Computed values

According to r²SCAN+D3(BJ), CaMgTi4O10 [Amm2] (+1% uniaxial strain along [001]) has a theoretical minimum vertical band gap of 3.216 eV.
According to r2SCAN meta-GGA, Zn₂CdSe₃ [Cmc2₁, No. 36] has a theoretical electronic band gap of 1.58 eV.
At the r2SCAN meta-GGA level, LaIrGa2 [Cmcm] shows a density of states within about 0.2 eV of the Fermi energy of 0.602 states/eV per atom.
According to PET-MAD-S 1.6 (machine-learned potential), hexagonal WC [P-6m2] (-1.2% uniaxial strain along [1-100]) has a strain energy per atom of 2.488 meV per atom and a longitudinal stress in uniaxial tension (+) or compression (−) of -6.267 GPa.
According to r²SCAN+SOC, Zr₃Ti₃Sn₂Ge [P6̄2m, No. 189] has a ΔEf of -0.66 eV/atom.
At the GGA-PBEsol level, cubic cadmium sulfide [F4̄3m, No. 216] (+3% uniaxial strain along [110]) shows an electron effective mass of 0.11 m₀. In the lab, unstrained CdS (P63mc) shows an electron mass of 0.21 m_e (average weighted mass).
According to r2SCAN meta-GGA, perovskite LaNiO₃ [R3̄c, No. 167] has a mean atomic volume of 11.1 Å³/atom. When LaNiO3 (R-3c) is measured, the volume is 11.25 Å³/atom (diffraction).
According to HSE06 hybrid DFT, BaPbCoGe₂ [I4mm, No. 107] has a density of states within about 0.2 eV of the Fermi energy of 0.349 states/eV per atom, a Hill-averaged shear modulus GH of 34.03 GPa, a modulus of elasticity (Hill average) of 88.08 GPa, an elastic tensor component C11 of 122.3 GPa, an elastic tensor component C12 of 44.08 GPa and an elastic tensor component C13 of 46.96 GPa.
At the rev-vdW-DF2 level, Zr₂PtS₆ [P3̄m1, No. 164] shows a ΔEf of -1.30 eV/atom.
At the GFN1-xTB (tight binding) level, M-carbon (C) [C2/m, No. 12] shows a mean atomic volume of 5.8 Å³/atom. Measurements on C (Fd-3m) find a volume of 5.67 Å³/atom (diffraction).
According to PET-OMat-S (machine-learned potential), Mn2SbBi [R-3m] (on the lattice of Sc2SbBi) has a Hill-averaged shear modulus GH of 13.35 GPa, a modulus of elasticity (Hill average) of 34.74 GPa, an elastic tensor component C11 of 46.79 GPa, an elastic tensor component C12 of 19.86 GPa, an elastic tensor component C13 of 21.76 GPa and an elastic tensor component C33 of 42.03 GPa.
At the MACE-MPA-0 (machine-learned potential) level, Zr₆GeBi₂ [P6̄2c, No. 190] shows a mean atomic volume of 22.6 Å³/atom.
At the GGA-PBEsol level, NaAc₂FeSe₆ [Fm3̄m, No. 225] shows a mean atomic volume of 23.7 Å³/atom.
According to GGA-PBEsol, CaPbGe₂O₆ [Fm3̄m, No. 225] has a compression modulus of 186 GPa.
According to PET-MAD-S 1.6 (machine-learned potential), Ag5SbS4 [C2/m] has a ΔEf of -0.11 eV/atom.
At the PET-OMAD-S (machine-learned potential) level, BaZn₂As₂ [P3̄m1, No. 164] shows a compression modulus of 52 GPa.
At the HSE06 hybrid DFT level, YCuGeS3 [P21/m] shows a theoretical minimum vertical band gap of 2.252 eV.
According to GGA-PBEsol, InAl5SbAs5 [P3m1] (at 2 GPa) has a mean atomic volume of 24.0 Å³/atom.
At the PBEsol+U level, HoFe₃Au₂ [P6/mmm, No. 191] (on the lattice of HoFe3Cu2) shows a density of states within about 0.2 eV of the Fermi energy of 0.925 states/eV per atom, a spin polarisation near the Fermi level of -26.46 % and a largest single-site spin moment (m_max) of 3.807 μ_B.
At the WC level, RaCaScBiO₆ [F4̄3m, No. 216] shows a theoretical electronic band gap of 2.15 eV.
At the HSE06 hybrid DFT level, VMo₃B₄ [P1̄, No. 2] (remark: doubtful: it includes the strain energy of another functional's geometry) shows a ΔEf of -0.63 eV/atom.
According to HSE06+D3, ScSiSe₃ [R3̄, No. 148] (+3% biaxial strain in the (0001) plane) has a strain component in the direction normal to (0001) of -1.671 %.
At the PET-OMAD-S (machine-learned potential) level, InGaAl₅N₇ [R3m, No. 160] shows a mean atomic volume of 11.3 Å³/atom.
At the SCAN level, BaSrSn4 [P2/m] shows a density of states within about 0.2 eV of the Fermi energy of 0.080 states/eV per atom.